1. Cs2KVBr6 [Fm-3m], spins ferromagnetic: LDA spin polarisation in the vicinity of the Fermi level 100 %, largest atomic spin magnetic moment 1.910 μB
2. PuRu2Si2 [Fmmm], +3.6% biaxial strain in the (001) plane: PBEsol (remark: not the ground state) electronic DOS in a window of about ±0.4 eV centered on the Fermi energy 1.760 states/eV per atom, largest atomic spin magnetic moment 4.914 μB, strain-induced change in total energy 36.15 meV per atom, mean in-plane normal stress in the tension-positive convention 9.819 GPa
3. Li3N [P6/mmm], +2% biaxial strain in the (0001) plane, other dimensions held: PET-OMAD-S (machine-learned potential) strain-induced change in total energy 3.890 meV per atom, mean in-plane normal stress in the tension-positive convention 2.788 GPa
4. Mg2In2O5 [#194]: r2SCAN average electron effective mass 0.28 m0
5. Pd2Se3 [#166]: vdW-DF-C09 electronic DOS in a window of about ±0.2 eV centered on the Fermi energy 0.346 states/eV per atom
6. MoTe2 [#187]: r2SCAN+rVV10 ΔE_f -0.29 eV atom⁻¹ [expt.: MoTe2 (P21/m): formation enthalpy -84 kJ/mol (powder, 298.15 K, quoted from O'Hare and Hope)]
7. Sr2OsBiO6 [#148]: LDA volume 14.0 Å3/atom
8. CaB4O7 [#63], biaxially strained by +2.4% in the (001) plane: mBJ hole eff. mass (directional harmonic avg.) 3.422 m0
9. Mg2GeTe4 [#121]: WC (remark: doubtful: the differences between the cells may be largely numerical noise or rounding) compression modulus 23 GPa
10. Zn8S5Se2Te [#156], biaxially strained by +0.75% in the (0001) plane: r2SCAN median ħω of optical transitions 6.148 eV, strain-induced change in total energy 0.937 meV per atom, mean in-plane normal stress in the tension-positive convention 1.034 GPa
11. CuCo2GaTe4 [#121]: MACE-MPA-0 (machine-learned potential) (remark: not the ground state; without LO-TO splitting) highest Γ-point phonon frequency 219 cm-1
12. Ti2Co [#140]: HSE06 (remark: doubtful: the cell is unstable against strain in DFT) single-crystal elastic constant C11 191.7 GPa, single-crystal elastic constant C12 213.4 GPa, single-crystal elastic constant C13 74.13 GPa, single-crystal elastic constant C33 292.9 GPa, single-crystal elastic constant C44 42.41 GPa